Calculated properties

formula	symmetry	case	theory	E_f [eV per atom]	experiment
W₆B₂Se₆S₉	P31m	-	r2SCAN+rVV10	-0.7	-
Be₄Ni₃Co	Im-3m	-	r2SCAN+rVV10	-0.4	-
CsCl-type MnV	-	treated as non-magnetic	r2SCAN meta-GGA	-0.1	-
CdCu₂O₄	P2/c	-	r2SCAN+U	-0.7	-
LaN	Imm2	-	r2SCANh	-1.6	LaN (Fm-3m): formation enthalpy -72 kcal/mol (298 K)
Na₂N	I4/mmm	-	rev-vdW-DF2	0.0	-
Zr₈ON₆	Fm-3m	-	r2SCAN meta-GGA	-1.9	-
Heusler GaFeCo₂	-	-	r2SCAN meta-GGA	-0.3	formation enthalpy -103 kJ/mol (give or take 0.027, at 298 K, by direct synthesis calorimetry)
CuAu-ordered AlInAs₂	P-4m2	-	HSE06 hybrid DFT	-0.5	-
Ga₂SiTe	I-42d	-	HSE06+D3	-0.2	-
Au3Al	Pm-3m	-	r2SCAN meta-GGA	-0.2	-
Bi₂Ba₂KO₇	I4/mmm	-	r2SCAN meta-GGA	-1.9	-
Ca6CBi2O	Fm-3m	-	r2SCAN meta-GGA	-1.2	-
Tl₁₂GeO₁₆Te₄	I-43m	-	HSE06 hybrid DFT	-0.8	-
Au₂Pd₇O₁₀	P-1	-	r2SCAN meta-GGA	-0.5	-
Zr₂Si₃	Pmmn	-	r2SCAN meta-GGA	-0.8	-